Simulation summary

| Compound | Symmetry | Case | Theory | Remark | Result | measured |
|---|---|---|---|---|---|---|
| KCoTe2 | R3m | - | DFT-LDA | without LO-TO splitting | highest-frequency Γ mode without LO–TO splitting 237 cm-1 | - |
| Sr2CaAl | P4mm | - | DFT (PBEsol) | without LO-TO splitting | highest-frequency Γ mode without LO–TO splitting 200 cm-1 | - |
| Zr5Cr | Cmmm | - | DFT-LDA | - | net spin moment 0.25 μB/atom | - |
| SrSc2HfO6 | P-3m1 | - | DFT (PBEsol) | - | Voigt–Reuss–Hill shear modulus 50.73 GPa; Hill Young's modulus E_H 137.0 GPa; elastic stiffness coefficient c11 212.3 GPa; elastic stiffness coefficient c12 110.4 GPa; elastic stiffness coefficient c13 119.3 GPa | - |
| chalcopyrite ZnGeP2 | I-42d | +0.5% biaxial strain in the (110) plane | DFT-LDA | - | mean atomic volume 19.3 Å³ per atom | unstrained ZnGeP2 (I-42d): volume 20.05 Å³/atom (diffraction) |
| KSbSe2 | C2/c | - | HSE06 hybrid DFT | - | calculated electronic band gap 1.89 eV | - |
| Ti4S3Se3Te2 | P3m1 | - | r2SCAN+rVV10 | - | calculated electronic band gap 0.00 eV | - |
| BeCd2STe2 | I-4m2 | - | DFT-LDA | - | reciprocal of the direction-averaged inverse hole effective mass 0.232 mₑ; Voigt–Reuss–Hill shear modulus 22.84 GPa; Hill Young's modulus E_H 60.64 GPa; elastic stiffness coefficient c11 93.29 GPa; elastic stiffness coefficient c12 30.46 GPa | - |
| Mg3SSe2 | Immm | pressure: 10 GPa | DFT (PBEsol) | - | mean atomic volume 17.2 Å³ per atom | - |
| Mo2Co3Cu | R-3m | - | HSEsol | - | spin polarisation in the vicinity of the Fermi level -17.27 %; highest spin moment of any atom 2.153 μB | - |
| BaPt2As | I-42d | pressure: 1.5 GPa | HSE06 hybrid DFT | - | calculated electronic band gap 0.00 eV | - |
| SrReF6 | R-3 | - | r2SCAN meta-GGA | without LO-TO splitting | highest-frequency Γ mode without LO–TO splitting 654 cm-1 | - |